DFT (LDA) run on chalcopyrite CuInSe2 (space group I-42d) finished: atomic volume = 23.6 Å^3/atom; vs lab value: volume 24.24 Å³/atom (diffraction)
HSE06@PBE run on AlBN2 (space group P-3m1, No. 164) finished: theoretical band-gap energy = 3.42 eV